| formula | symmetry | case | theory | remark | calculated direct band gap [eV] | lab value |
|---|---|---|---|---|---|---|
| rhombohedral boron nitride | - | sheet, 2 layers thick | non-SCC DFTB+LJ (tight binding) | - | 3.935 | BN (hexagonal (layered), P63/mmc): smallest direct gap = 6.42 eV (film, 300 K, photocurrent excitation spectroscopy) |
| VCoSi | - | (110) film, film thickness ~12 Å, plane indexed on the ordered lattice | DFT (r2SCAN) | doubtful: the gap is so narrow that the bands may be crossed or inverted | 0.071 | - |
| orthorhombic HInO2 | Pmn2_1 | - | DFT (r2SCAN) | - | 2.545 | optical gap = 3.7 eV (at an unstated temperature, by diffuse reflectance, on a powder) |
| trigonal Ga2SeS | P-3m1 | sheet, 2 layers thick | HSE06@PBE | - | 2.620 | - |
| rhombohedral SiGe | R-3m | (11-20) slab, hydrogen-terminated film, 5.9 Å thick | HSE06@PBE | - | 2.129 | - |
| trigonal lithium niobate | - | (11-20) slab, film thickness 5.1 Å | HSE06@PBE | - | 5.501 | bulk LiNbO3 (R3c): smallest direct gap = 3.9 eV (single crystal, 298 K, direct transition) |
| CdZnO2 | P3m1 | - | PBEsol0 | - | 2.081 | - |
| orthorhombic zinc monoarsenide (ZnAs) | Pbca | (001) slab, film thickness 7.6 Å | rev-vdW-DF2 | - | 0.914 | - |